When Ba2TaRhSe6 (P-3m1) is calculated with HSE06, the calculated band gap is 0.97 eV.
When TiOF2 (cubic, Pm-3m) is measured, the band gap is 2.97 eV (powder, UV-Vis diffuse reflectance). When TiOF2 (P6mm) is calculated with r2SCAN+U, the calculated band gap is 3.98 eV.
When RbAuSe2 (P4/mbm) is calculated with HSEsol, the calculated least direct gap is 2.16 eV, the calculated band gap with spin-orbit coupling is 1.81 eV, the density is 6.28 g/cm³ and the energy above competing phases is -34 meV/atom.
We ran r2SCAN+rVV10 on NbWS4 (Pm) and found that its formation energy is -1.06 eV/atom.
When Cs2Pt3Te2O12 (P-1) is calculated with r2SCAN, the density is 6.03 g/cm³ and the cohesive energy is 4.06 eV/atom.
When Na2CdO2 (C2/c) is calculated with r2SCAN, the density is 4.23 g/cm³, the energy above competing phases is -2 meV/atom and the cohesive energy is 3.13 eV/atom.
We ran r2SCAN on CsRbTe2 (P-62m) and found that its calculated band gap is 0.82 eV.
We ran HSE06 on Bi2SiO5 (Aem2) and found that its calculated band gap is 3.70 eV.
We ran PBEsol on Y2Co12Ni5 (R3m) and found that its largest atomic moment is 1.59 μB, its magnetisation is 1.00 T, its size of the spin polarisation at Fermi level is 65 % and its lead of parallel spins over the best other order is 113 meV per magnetic atom.
We ran PBE on OsGa2 (Fddd) and found that its volume is 14.6 Å³/atom.
When BeGaBS4 (I-4) is calculated with DD-r2SCANH with spin-orbit coupling, the excess of the least direct gap over the band gap by DD-r2SCANH is 0.10 eV.
When NaBaYF6 (P-62c) is calculated with r2SCAN, the density is 4.82 g/cm³, the energy above competing phases is 38 meV/atom and the cohesive energy is 5.43 eV/atom.